Computed values

Ga7P3As3Sb in No. 44 / TM / hole mass (harmonic mean over directions): 0.171 m_e
β-bismuth oxide, under biaxial strain of +1% in the (001) plane, other dimensions fixed / r²SCAN / hole mass (harmonic mean over directions): 2.146 m_e / energy relative to the unstrained cell: 0.551 meV/atom / mean in-plane stress, positive in tension: 0.836 GPa
B2NSb, free-standing 2D crystal, strained +1.5% along both in-plane axes / PBE0@PBE / calculated smallest direct gap: 1.628 eV
ilmenite-type lithium niobate / GW (G0W0 from HSE06) / calculated smallest direct gap: 6.426 eV [experimental value: LiNbO3 (R3c): smallest direct gap 4.12 eV (optical absorption)]
WRu2Pt in Amm2, -2% biaxial strain in the (001) plane / PET-OMat-S (machine-learned potential) / energy relative to the unstrained cell: 17.73 meV/atom / mean in-plane stress, positive in tension: -9.900 GPa
KLiTlAs in No. 160 / MACE-MPA-0 (machine-learned potential) / volume: 29 Å³/atom
hexagonal Laves phase PuOs2 / PBEsol+SOC / magnetic moment: 1.3 μB/atom
HfFe4Ag in No. 216 / HSE / lowest optical phonon at the zone centre (negative if imaginary): 124.8 cm⁻¹
Ge4SeTe3 in No. 26 / r²SCAN+rVV10 / electron effective mass: 0.20 m_e
RaMoF6 in No. 166 / revM06 / calculated band gap: 2.3 eV
Ni7Cu3 in No. 12 / r²SCAN / magnetic moment: 0.4 μB/atom [experimental value: Cu0.3Ni0.7 (alloy): saturation moment per atom 0.17 μB (150 K, 23.4 nm thick film, at 4.5 kOe, polarized neutron reflectometry)]
Sr3BiO6 in No. 148 / r²SCAN / volume: 17 Å³/atom